Within PET-MAD-S 1.6 (machine-learned potential), Al$_2$Se$_3$ (#33) is found to have a V/N of 22.1 A^3/atom. As measured, Al2Se3 (Cc) has a volume of 24.63 Å³/atom (diffraction).
Co2NiCu (P21/m) (+3% uniaxial strain along [100]) was studied in PET-OMat-S (machine-learned potential), where its V/N equals 11.2 A^3/atom.